First-principles data

## SrAlTaO5 (C2/c)
r2SCAN+rVV10 results
volume: 13 Å³/atom

## wurtzite-stannite Cu2CdGeS4
HSE06 results
volume: 20 Å³/atom
expt.: volume = 19.85 Å³/atom (diffraction)